[HSE03] MgPb2S2Se in P3m1, (11-20) surface plane, film thickness 8.1 Å: calculated smallest valence-to-conduction band gap at the same k-point = 2.469 eV
[HSE06+D3(BJ)] WMo2S6 in Cm, sheet, 1 layer: calculated smallest valence-to-conduction band gap at the same k-point = 2.108 eV, hole conductivity effective mass (directional harmonic mean) = 0.500 m0
[HSE06] monoclinic fergusonite lutetium orthoniobate: calculated smallest valence-to-conduction band gap at the same k-point = 5.420 eV
[HSE06] Cs2TiBr5I in I4mm: calculated smallest valence-to-conduction band gap at the same k-point = 2.401 eV, hole conductivity effective mass (directional harmonic mean) = 1.018 m0
[r²SCAN] GeP (germanium monophosphide) in R3m, 2D form, 4 layers thick: calculated smallest valence-to-conduction band gap at the same k-point = 1.631 eV [experiment: bulk GeP (C2/m): band gap = 0.9 eV]
[HSE06] Rb2CuVS4 in Fddd, (010) surface plane, film thickness 16.6 Å: calculated smallest valence-to-conduction band gap at the same k-point = 1.930 eV
[LDA] Hf2TiO6 in P42/mnm, (001) surface, 9.4 Å film: calculated smallest valence-to-conduction band gap at the same k-point = 2.942 eV
[HISS+SOC] Ca2PbBr6 in C2/m, 2D form, 1-layer: calculated smallest valence-to-conduction band gap at the same k-point = 4.230 eV
[HSE06] HgGeS, film, in (11-20) orientation,, approximately 9 Å thick, with Pb on the outermost Ge sites: calculated smallest valence-to-conduction band gap at the same k-point = 1.302 eV
[HSEsol] ReSeTe in P-1, 2D form, 1-layer: calculated smallest valence-to-conduction band gap at the same k-point = 1.821 eV
[r²SCAN] CuNbO3 in P-1, (010) surface, 9.0 Å film: calculated smallest valence-to-conduction band gap at the same k-point = 1.372 eV [experiment: bulk CuNbO3 (C2/m): smallest direct gap = 2.09 eV (powder, diffuse reflectance)]
[HSE06] RbLaSe2 in R-3m, (11-20) surface, 13.2 Å film: calculated smallest valence-to-conduction band gap at the same k-point = 2.831 eV
[r²SCAN+D3(BJ)] ordered Cd0.2Zn0.8S0.6Te0.4 in Imm2, (010) surface plane, film thickness 4.1 Å: calculated smallest valence-to-conduction band gap at the same k-point = 1.825 eV
[HSE06@PBE] 2H-WS2 in P63/mmc, sheet, 2 layers: calculated smallest valence-to-conduction band gap at the same k-point = 2.313 eV [experiment: bulk WS2 (P63/mmc): smallest direct gap = 1.98 eV (300 K, A exciton transition energy, exciton binding not added)]
[HSE06] K2CuCoH6 in P-3m1, (11-20) surface plane, film thickness 8.3 Å: calculated smallest valence-to-conduction band gap at the same k-point = 2.282 eV
[PBEsol] HgSnSe in P3m1, (11-20) surface plane, film thickness 8.3 Å: calculated smallest valence-to-conduction band gap at the same k-point = 0.524 eV